DFT results

1. rutile magnesium fluoride: PBEsol (remark: without LO-TO splitting) maximum zone-center phonon frequency (no LO-TO splitting) 507 cm^-1 [experiment: highest zone-centre phonon 511.2 cm⁻¹ (rutile, single crystal, 300 K, Raman spectroscopy)]
2. Ca3Co2Si4O14 [Cm]: PBE+U volume per atom 14 A^3/atom
3. RuGe [F-43m]: PET-OMat-S (machine-learned potential) ΔE (vs. P213 phase) 797.2 meV per atom
4. Ga4PN3 [P-43m]: MACE-MPA-0 (machine-learned potential) volume per atom 14 A^3/atom
5. Sr2CdFeO4 [I4/mmm], (100) plane strained biaxially by -0.8%: BLYP magnetic moment 0.4 μB/atom
6. Pt2ZnCoO4 [P2/m], (100) plane strained biaxially by -1%: PBE density of states within about 0.2 eV of the Fermi energy 0.604 states/eV per atom, strain energy E_s 2.812 meV per atom, average in-plane normal stress (+ tensile, − compressive) -3.951 GPa
7. titanium monosilicide [F-43m], pressure: 12 GPa: PBEsol (remark: without LO-TO splitting) maximum zone-center phonon frequency (no LO-TO splitting) 390 cm^-1
8. MnCoNi6 [C2/m], (001) plane strained biaxially by +0.5%: PBEsol magnetic moment 1.1 μB/atom
9. MnFe2 [P-3m1], (0001) plane strained biaxially by -1.5%: PBE (remark: without LO-TO splitting) maximum zone-center phonon frequency (no LO-TO splitting) 285 cm^-1
10. AgCu2Ga [P4/mmm]: PBEsol density of states within about 0.2 eV of the Fermi energy 0.266 states/eV per atom, average band velocity magnitude at E_F 10.59 10⁵ m/s
11. gallium(II) sulfide, two-dimensional crystal, in-plane strain: +1.5%, biaxial: PET-MAD-S 1.6 (machine-learned potential) strain energy E_s 4.681 meV per atom, average in-plane stress σ_2D (+ tensile, − compressive) 1.645 N/m
12. In2GaAl3N6 [Cm], -0.8% uniaxial strain along [010]: PBEsol theoretical minimum direct band gap 1.458 eV
13. magnesiochromite (magnesium chromite), lattice fixed to that of MgTi2O4: PBE+U maximum spin magnetic moment on a single atom 2.953 μB [experiment: unstrained MgCr2O4 (Fd-3m): ordered moment 2.63 μB (for Cr, 4.2 K)]
14. C [R-3m], +2% biaxial strain in the (0001) plane, other dimensions held: LDA strain energy E_s 26.43 meV per atom, average in-plane normal stress (+ tensile, − compressive) 23.00 GPa
15. Na2SnBr3I3 [Fmm2]: LDA (remark: doubtful: it relaxed to a cell whose proportions differ from the given one's by over 8%) volume per atom 37 A^3/atom
16. MgY4ScIr2 [R-3m]: optB88-vdW density of states within about 0.2 eV of the Fermi energy 0.810 states/eV per atom